When TiSiO4 (Cmmm) is calculated with rigid-ion Morse (force field), the Hill-averaged shear modulus GH is 128.7 GPa and the Hill-averaged Young's modulus is 332.8 GPa.
When Sr3HfTi2O9 (#164) is calculated with MACE-MPA-0 (machine-learned potential), the Hill-averaged shear modulus GH is 100.7 GPa, the Hill-averaged Young's modulus is 251.6 GPa, the elastic modulus C11 is 303.2 GPa, the elastic modulus C12 is 102.1 GPa, the elastic modulus C13 is 103.2 GPa and the elastic modulus C33 is 281.7 GPa.
We ran PET-OMAD-S (machine-learned potential) on A15 V3Al (remark: doubtful: the cell is unstable against strain in DFT) and found that its Hill-averaged shear modulus GH is 27.40 GPa, its Hill-averaged Young's modulus is 77.46 GPa, its elastic modulus C11 is 177.6 GPa, its elastic modulus C12 is 135.2 GPa, its elastic modulus C44 is 32.56 GPa and its Poisson's ratio (Hill) is 0.413.
When ordered Hf0.25Zr0.25Ti0.5S2 (#12) is calculated with PET-OMAD-S (machine-learned potential), the Hill-averaged shear modulus GH is 29.01 GPa, the Hill-averaged Young's modulus is 71.52 GPa, the Poisson's ratio (Hill) is 0.233, the polycrystalline longitudinal sound velocity is 4.444 km/s, the vt (polycrystal) is 2.622 km/s and the Debye characteristic temperature from elastic data is 316.6 K.
We ran PBE on ordered Ga0.5Al0.5P (#156) (on the lattice of GaAlAs2) and found that its Hill-averaged shear modulus GH is 42.62 GPa, its Hill-averaged Young's modulus is 96.33 GPa, its elastic modulus C11 is 105.1 GPa, its elastic modulus C12 is 17.42 GPa and its elastic modulus C13 is 7.63 GPa.
We ran PBE on Ruddlesden-Popper Ba2PbO4 (I4/mmm) and found that its Hill-averaged shear modulus GH is 42.70 GPa, its Hill-averaged Young's modulus is 109.7 GPa, its elastic modulus C11 is 148.2 GPa, its elastic modulus C12 is 35.40 GPa and its elastic modulus C13 is 58.50 GPa.
When In2PAs (P3m1) is calculated with GFN1-xTB (tight binding), the Hill-averaged shear modulus GH is 19.05 GPa, the Hill-averaged Young's modulus is 51.73 GPa, the elastic modulus C11 is 87.06 GPa, the elastic modulus C12 is 50.22 GPa, the elastic modulus C13 is 40.57 GPa and the elastic modulus C33 is 109.4 GPa.
We ran MACE-MPA-0 (machine-learned potential) on Li2Y (#227) and found that its Hill-averaged shear modulus GH is 6.88 GPa, its Hill-averaged Young's modulus is 17.93 GPa, its elastic modulus C11 is 21.71 GPa, its elastic modulus C12 is 11.89 GPa, its elastic modulus C44 is 8.63 GPa and its Poisson's ratio (Hill) is 0.303.
We ran MACE-MPA-0 (machine-learned potential) on PtPd2Ni3Si3 (#6) and found that its Hill-averaged shear modulus GH is 45.93 GPa and its Hill-averaged Young's modulus is 126.2 GPa.
We ran PET-OMat-S (machine-learned potential) on ordered TiSi0.75Ge0.25 (#10) and found that its Hill-averaged shear modulus GH is 54.14 GPa and its Hill-averaged Young's modulus is 141.5 GPa.
When Sc4YN5 (C2/m) is calculated with PBE, the Hill-averaged shear modulus GH is 141.8 GPa, the Hill-averaged Young's modulus is 339.1 GPa, the Poisson's ratio (Hill) is 0.196, the polycrystalline longitudinal sound velocity is 8.999 km/s, the vt (polycrystal) is 5.536 km/s and the Debye characteristic temperature from elastic data is 791.0 K.
In the lab, Ti (P63/mmc) shows a Young's modulus of 107 GPa (>99% pure). In the lab, Ti (α (hcp), P63/mmc) shows a shear modulus of 45.6 GPa (293 K). We ran PET-OMat-S (machine-learned potential) on fcc titanium and found that its Hill-averaged shear modulus GH is 34.30 GPa, its Hill-averaged Young's modulus is 90.77 GPa, its elastic modulus C11 is 116.1 GPa, its elastic modulus C12 is 70.20 GPa and its elastic modulus C44 is 44.90 GPa.
When WTiCGe (R3m) is calculated with PET-MAD-S 1.6 (machine-learned potential), the Hill-averaged shear modulus GH is 78.41 GPa, the Hill-averaged Young's modulus is 199.5 GPa, the elastic modulus C11 is 271.7 GPa, the elastic modulus C12 is 111.6 GPa, the elastic modulus C13 is 89.52 GPa and the elastic modulus C33 is 207.1 GPa.
When MgSiN2 (Pna21) is measured, the shear modulus is 113 GPa (powder) and the Young's modulus is 281 GPa (ceramic). We ran PBEsol on chalcopyrite magnesium silicon nitride (#122) and found that its Hill-averaged shear modulus GH is 96.58 GPa, its Hill-averaged Young's modulus is 245.8 GPa, its elastic modulus C11 is 312.2 GPa, its elastic modulus C12 is 97.94 GPa and its elastic modulus C13 is 156.9 GPa.
When cubic VFeSb is calculated with PBE, the Hill-averaged shear modulus GH is 59.28 GPa, the Hill-averaged Young's modulus is 158.2 GPa, the elastic modulus C11 is 281.4 GPa, the elastic modulus C12 is 98.67 GPa and the elastic modulus C44 is 44.06 GPa.
When TiCrC2 (#123) is calculated with PET-OMat-S (machine-learned potential), the Hill-averaged shear modulus GH is 150.5 GPa, the Hill-averaged Young's modulus is 366.9 GPa, the elastic modulus C11 is 405.6 GPa, the elastic modulus C12 is 163.9 GPa, the elastic modulus C13 is 86.27 GPa and the elastic modulus C33 is 476.4 GPa.
We ran MACE-MPA-0 (machine-learned potential) on MgZn4O8 (#216) and found that its Hill-averaged shear modulus GH is 8.93 GPa, its Hill-averaged Young's modulus is 25.66 GPa, its elastic modulus C11 is 71.99 GPa, its elastic modulus C12 is 64.46 GPa and its elastic modulus C44 is 15.73 GPa.
When MgBe2P2 (#164) is calculated with LDA, the Hill-averaged shear modulus GH is 62.55 GPa, the Hill-averaged Young's modulus is 154.5 GPa, the elastic modulus C11 is 210.1 GPa, the elastic modulus C12 is 49.47 GPa and the elastic modulus C13 is 41.23 GPa.
We ran MACE-MPA-0 (machine-learned potential) on MgCuZn2O4 (#8) and found that its Hill-averaged shear modulus GH is 32.86 GPa, its Hill-averaged Young's modulus is 90.33 GPa, its Poisson's ratio (Hill) is 0.374, its polycrystalline longitudinal sound velocity is 5.846 km/s, its vt (polycrystal) is 2.619 km/s and its Debye characteristic temperature from elastic data is 381.6 K.
When HfPdSi2 (#26) is calculated with PET-OMat-S (machine-learned potential), the Hill-averaged shear modulus GH is 39.60 GPa, the Hill-averaged Young's modulus is 107.6 GPa, the Poisson's ratio (Hill) is 0.359, the polycrystalline longitudinal sound velocity is 4.554 km/s, the vt (polycrystal) is 2.136 km/s and the Debye characteristic temperature from elastic data is 282.3 K.
When CuSnTeSe (#160) is calculated with PET-OMat-S (machine-learned potential), the Hill-averaged shear modulus GH is 18.08 GPa, the Hill-averaged Young's modulus is 49.16 GPa, the elastic modulus C11 is 77.53 GPa, the elastic modulus C12 is 48.42 GPa, the elastic modulus C13 is 46.04 GPa and the elastic modulus C33 is 88.94 GPa.
In the lab, ZrC (Fm-3m) shows a shear modulus of 162 GPa, a Young's modulus of 400 GPa (298 K), a C11 of 472 GPa (rock salt, single crystal), a C12 of 98.7 GPa (single crystal, 298 K, carbon-deficient, ZrC0.89 to ZrC0.94), a C44 of 159.3 GPa (rock salt, single crystal) and a Poisson's ratio of 0.196 (cubic, 293 K, polycrystal average from single-crystal data). We ran SevenNet-0 (machine-learned potential) on rock-salt zirconium monocarbide (#225) and found that its Hill-averaged shear modulus GH is 152.3 GPa, its Hill-averaged Young's modulus is 377.8 GPa, its elastic modulus C11 is 517.3 GPa, its elastic modulus C12 is 105.4 GPa, its elastic modulus C44 is 124.2 GPa and its Poisson's ratio (Hill) is 0.240.
When InMo3 (#225) is calculated with PET-MAD-S 1.6 (machine-learned potential), the Hill-averaged shear modulus GH is 34.88 GPa, the Hill-averaged Young's modulus is 99.03 GPa, the elastic modulus C11 is 217.6 GPa, the elastic modulus C12 is 198.3 GPa, the elastic modulus C44 is 76.01 GPa and the Poisson's ratio (Hill) is 0.419.
When CdCl2 (cadmium(II) chloride) (#58) (on the lattice of CaCl2) is calculated with PBEsol, the Hill-averaged shear modulus GH is 8.42 GPa, the Hill-averaged Young's modulus is 22.15 GPa, the Poisson's ratio (Hill) is 0.316, the polycrystalline longitudinal sound velocity is 2.899 km/s and the vt (polycrystal) is 1.505 km/s.